formula, space group, system, expt., functional, remark, result
(101) tetragonal Co5Si surface, P4/mmm, film thickness 5.0 Å, -, DFT-PBEsol, -, D(E) averaged from about 0.2 eV below to about 0.2 eV above EF 1.202 states/eV per atom; DOS spin polarization near EF -55.86 %; maximum spin magnetic moment on a single atom 1.870 μB
ilmenite-type NiTiO3, -, "Lu_Ti, 1 out of 8", -, DFT-HSE06, not the ground state, calculated widest band gap in the vicinity of the Fermi level 3.361 eV; calculated ε(lowest unoccupied) − ε(highest occupied) 0.000 eV; cell spin magnetic moment 15 μB; maximum spin magnetic moment on a single atom 1.709 μB
monoclinic Sr2VPO7, Cm, "Na_Sr, 1 out of 6", -, DFT-HSE06, doubtful: the cell isn't fully relaxed, substitutional energy 5.62 eV
monoclinic Sc2TaNbO8, P2, -, -, MACE-MPA-0 (machine-learned potential), -, ScTaO4–ScNbO4 mixing energy (Pnc2 endmembers as reference) 0.028 meV per atom
trigonal Sn3Ge2Se10, P-3m1, "neutral Ge_Se (site 5 of 5), 45 atoms/cell", -, rVV10, -, D(E) averaged from about 0.4 eV below to about 0.4 eV above EF 0.320 states/eV per atom
Hf2PtS3Se3, -, "neutral V_S (site 1 of 3) in a sheet, pure-element reservoirs, 27-atom supercell", -, DFT-r2SCAN, -, E_form 2.00 eV
(100) tetragonal LaAg3Al surface, I4mm, film thickness 4.3 Å, -, DFT-HSE06, -, WF 3.64 eV
tetragonal Ag5Al, P4/mmm, "neutral Al_i, Ag-rich case, periodic cell with 24 atoms", -, DFT-r2SCAN, -, E_form 2.56 eV
rhombohedral Sr3NiPtO6, R-3c, "neutral F_i, 44 atoms/cell", -, DFT-r2SCAN, -, displacement d_max of the most displaced host atom 0.461 Å
orthorhombic WPd5Pt3, Imm2, -, -, mBEEF, -, D(E) averaged from about 0.4 eV below to about 0.4 eV above EF 0.821 states/eV per atom
cubic BaSnO3, -, "Ge_Sn, 1 out of 8", "undoped BaSnO3 (cubic perovskite, Pm-3m): band gap = 3.17 eV (single crystal, 5 K, optical absorption)", DFT-HSE06, -, calculated widest band gap in the vicinity of the Fermi level 2.281 eV; calculated ε(lowest unoccupied) − ε(highest occupied) 2.281 eV
orthorhombic WIr2Co, Amm2, "neutral V_W (site 2 of 2), 32 atoms/cell", -, DFT-PBEsol, doubtful, cell spin magnetic moment 0.946 μB
Zn4HfSnO8, P2/m, "neutral O interstitial, 28-atom cell, from the pure elements", -, MACE-MPA-0 (machine-learned potential), -, E_form 1.30 eV
TaPt2, Pnma, "(001) surface, 8.5 Å film", -, DFT-r2SCAN, -, mean nearest-neighbour distance 2.604 Å; slab thickness d between the centres of the outermost atoms 7.183 Å; shortest nearest-neighbor distance 2.569 Å
(010) monoclinic Mg2C3 surface, C2/m, film thickness 11.6 Å, -, HSE03, doubtful: it includes the strain energy of another functional's geometry, surface energy γ 0.72 J/m^2
orthorhombic BeSiN2, Pna2_1, "In_Si, 1 out of 8", -, DFT-HSE06, -, calculated widest band gap in the vicinity of the Fermi level 5.582 eV; calculated ε(lowest unoccupied) − ε(highest occupied) 0.310 eV; cell spin magnetic moment 1 μB; maximum spin magnetic moment on a single atom 0.329 μB
(10-10) D019 Fe3Ga surface, -, film thickness 8.8 Å, -, DFT-PBEsol, -, D(E) averaged from about 0.2 eV below to about 0.2 eV above EF 1.050 states/eV per atom; DOS spin polarization near EF -9.77 %; maximum spin magnetic moment on a single atom 2.358 μB
AgP2VS6, -, "Sb_P in a sheet, 1 out of 4", -, N12-SX, not the ground state; doubtful, ionization potential 6.69 eV
scheelite-type CaSeO4, -, "neutral V_O, pure-element reservoirs, 24-atom supercell", -, DFT-r2SCAN, -, E_form 1.29 eV
(010) monoclinic RbO2F2 surface, C2/m, film thickness 8.8 Å, -, DFT-r2SCAN, -, CBM depth below vacuum 5.41 eV
(11-20) trigonal RuRhCoAl surface, P3m1, film thickness 4.1 Å, -, DFT-HSE06, -, net spin moment 1.12 μB per atom
rhombohedral SrMg2Au4Al, R-3m, "neutral Al_i, 32 atoms/cell", -, DFT-r2SCAN, -, displacement d_max of the most displaced host atom 0.577 Å
monoclinic Zr2TiTe6, C2/m, "free-standing 2D crystal, 2L", -, r2SCAN+rVV10, -, WF 5.03 eV
(010) monoclinic Zr3Zn4In2 surface, C2/m, film thickness 6.6 Å, -, DFT-PBEsol, -, surface energy γ 1.63 J/m^2